Simulation summary

BaCaSn2O6 [P4/mmm] by vdW-DF-cx → CBM effective mass 0.17 mₑ
CaCdSb [P-62m] by PBE+D3(BJ) → heat of formation -0.56 eV per atom
Cs2HgSe [Fm-3m] by vdW-DF-C09 → volume 36.0 Å³/atom
Zn2SSe [P3m1] by PBEsol (remark: without LO-TO splitting) → maximum zone-center phonon frequency (no LO-TO splitting) 302 cm-1
cubic Laves phase ScIr2 by PW91 → N(E) within ~0.2 eV of EF 0.658 states/eV per atom
Ge9Si [I-4m2] by PBE+D3(BJ) (remark: without LO-TO splitting) → maximum zone-center phonon frequency (no LO-TO splitting) 386 cm-1
Ni8GeSi7 [Pm], +1.5% biaxial strain in the (100) plane by SevenNet-0 (machine-learned potential) → strain energy 1.822 meV/atom, average in-plane stress (tensile positive) 1.557 GPa
Al4TeSeS2 [P3m1], +3% [11-20] uniaxial strain by PBE+D3(BJ) → strain energy 5.267 meV/atom, applied uniaxial stress (σ > 0 for tension) 2.363 GPa
GeScSbS4 [R3m] by rVV10 → volume 23.0 Å³/atom
silicon phosphide (SiP), atomically thin sheet by PBEsol → ionization energy 5.78 eV
NbTa5C6 [P-3m1] by PET-OMAD-S (machine-learned potential) → GH 152.4 GPa, polycrystalline Young's modulus (Hill) 391.2 GPa, C11 495.8 GPa, C12 179.7 GPa, C13 229.2 GPa, C33 439.6 GPa
MgCdZnO3 [Cm], +1.5% shear, axes [010] and [001] by PBEsol (remark: without LO-TO splitting) → maximum zone-center phonon frequency (no LO-TO splitting) 532 cm-1
cerium hexaboride (CeB6) [Pm-3m] by r²SCAN → volume 10.0 Å³/atom [observed: volume = 10.12 Å³/atom (165 K, diffraction)]
RuNiGeSi [P4mm], on the lattice of RuPtGeSi by PBE → N(E) within ~0.2 eV of EF 0.405 states/eV per atom, mean magnitude of the group velocity on the Fermi surface 3.343 10⁵ m/s
Al4PAs2Sb [Pmm2] by PBEsol → direction-averaged hole mass mh (harmonic mean) 0.345 mₑ, GH 37.59 GPa, polycrystalline Young's modulus (Hill) 95.59 GPa
Re3Co3Pt2 [P-6m2] by PET-OMat-S (machine-learned potential) → heat of formation -0.02 eV per atom